DFT results

half-Heusler MnPtSn in F-43m by r2SCAN => net magnetic moment 1.32 μB per atom [experiment: net moment 1.14 μB/atom]
cubic Laves phase PrPt2 by PBEsol => lattice constant a 7.728 Å [experiment: a = 7.709 Å]
CsGdHgSe3 in Cmcm by r²SCAN+D3 => formation energy -1.45 eV per atom
ThS in Fm-3m by MS2 => formation energy -1.89 eV per atom [experiment: formation enthalpy -94.5 kcal/mol (single crystal, 298 K)]
o-LiBH4 by PBE => volume 8.8 Å³ per atom
Na2MnGe2Se6 in I4/mcm, on the r2SCAN+rVV10 structure by PBE0 => calculated band gap 3.03 eV [experiment: optical gap 1.93 eV (an indirect gap, at an unstated temperature, by UV-vis-NIR spectroscopy)]
zinc-blende GaP in F-43m by r²SCAN+rVV10 => formation energy -0.52 eV per atom [experiment: formation enthalpy -100.2 kJ/mol (zincblende, 298 K)]
defect chalcopyrite HgIn2Te4 by HSE06 => lattice constant a 6.355 Å, lattice constant c 12.549 Å [experiment: a = 6.17, c = 12.3 Å (defect chalcopyrite, 298 K)]
K3Ta2AsSe11 in Cc by PBE+D3 => volume 26.9 Å³ per atom [experiment: volume 27.78 Å³/atom (diffraction)]
orthorhombic NdGaO3 by r²SCANh => highest phonon at Γ with LO-TO splitting 712 cm⁻¹
CeWO4Cl in Pc by r²SCAN+D4 => spin moment of Ce 0.94 μB
bixbyite In2O3 in Ia-3 by optB86b-vdW => formation energy -1.73 eV per atom [experiment: formation enthalpy -925.79 kJ/mol (cubic, 298.15 K)]
sillenite Bi12GeO20 by LAK => elastic constant C33 118 GPa, elastic constant C44 24.0 GPa, elastic constant C66 24.0 GPa [experiment: C44 25.5 GPa (cubic, single crystal)]
La4FeSb2Se10 in Pbcm by revPBE (remark: in its own antiferromagnetic order) => net magnetic moment 0.00 μB per atom
rock-salt EuSe in Fm-3m by AM05 => volume 26.8 Å³ per atom [experiment: volume 29.66 Å³/atom (diffraction)]
ferberite (FeWO4) in P2/c by r²SCAN+D4 => spin moment of Fe 3.40 μB [experiment: ordered moment 4.75 μB (for Fe, 30 K, neutron powder diffraction)]
rock-salt CaS in Fm-3m by vdW-DF-cx (remark: without LO-TO splitting) => highest zone-center phonon frequency 234 cm⁻¹ [experiment: highest zone-centre phonon 229 cm⁻¹ (single crystal, infrared reflection)]
Zn3As2 in P42/nmc by rev-vdW-DF2 => formation energy -0.13 eV per atom [experiment: formation enthalpy -136 kJ/mol, or -0.282 eV/atom]
KTP-type TlTiO(PO4) by HSE06+D3 (remark: D3 may have made this false; of the electrons alone, at long wavelengths) => refractive index 1.97, birefringence 0.0569
PrAlO3 in R-3c by PBEsol, at 300 K with vibrations, on the crystal relaxed again in that => volume 10.8 Å³ per atom [experiment: volume 10.78 Å³/atom (diffraction)]
PdSn2 in I41/acd by r²SCAN+D4 => volume 21.6 Å³ per atom [experiment: volume 21.37 Å³/atom (diffraction)]
Fe2Mo3O8 in P63mc, on the r2SCAN+U structure by PBE0 => calculated least direct gap 2.77 eV [experiment: band gap 1.0 eV (polar hexagonal A2Mo3O8 (kamiokite type), single crystal, optical transmittance)]
Ba4Ag3Ge20 in Pm-3n by PBE0 => volume 23.9 Å³ per atom [experiment: volume 23.59 Å³/atom (diffraction)]
rock-salt LaS in Fm-3m by HSE06+D3 (remark: the same as without the splitting, since it is a metal in HSE06+D3) => highest phonon at Γ with LO-TO splitting 286 cm⁻¹